Simulation summary

LiMnCrF6 [P42nm] by r²SCAN -> mean atomic volume 11.4 Å^3/atom
Mn3O4(OH)2 [Cm] by r²SCAN+U -> mean atomic volume 8.7 Å^3/atom
Mg2PtCuIn2 [F222] by GGA-PBE -> mean atomic volume 19.4 Å^3/atom
V4O7F [Cm] by r²SCAN+U -> mean atomic volume 10.3 Å^3/atom
Ba5Ga5Bi [P-6m2] by r²SCAN -> mean atomic volume 31.4 Å^3/atom
SrSeO3 [P21/c] by GGA-PBE -> mean atomic volume 16.8 Å^3/atom [measured: SrSeO3 (P21/m): volume 15.29 Å³/atom (295 K, diffraction)]
Cd2B2O5 [Pc] by r²SCANh -> mean atomic volume 11.3 Å^3/atom [measured: Cd2B2O5 (P1): volume 11.68 Å³/atom (diffraction)]
DyPdSn [P-62m] by GGA-PBE -> mean atomic volume 22.0 Å^3/atom [measured: DyPdSn (Pnma): volume 21.63 Å³/atom (diffraction)]
RbCr2SbSe2 [P-6m2] by r²SCAN+rVV10 -> mean atomic volume 23.8 Å^3/atom
LuFe4Ga8 [I4/mmm] by r²SCAN -> mean atomic volume 14.6 Å^3/atom
KY2CuTe4 [Cmcm] by r²SCAN -> mean atomic volume 31.5 Å^3/atom
MgIr [Pm-3m] by GGA-PBE -> mean atomic volume 15.2 Å^3/atom